DFT results

r²SCAN+rVV10 run on tetragonal Cs2I6Pt (I4mm, tetragonal) finished: average volume per atom = 40 Å3/atom [measured: Cs2I6Pt (Fm-3m): volume = 40.73 Å³/atom (diffraction)]
DFT-r2SCAN run on orthorhombic H3Li2Pd (Pmma, orthorhombic) finished: average volume per atom = 8 Å3/atom
DFT-r2SCAN run on Li2MgH4 (Cmmm) finished: average volume per atom = 10 Å3/atom
DFT-PBEsol run on Ca2Pt2Al (C2/c) finished: average volume per atom = 21 Å3/atom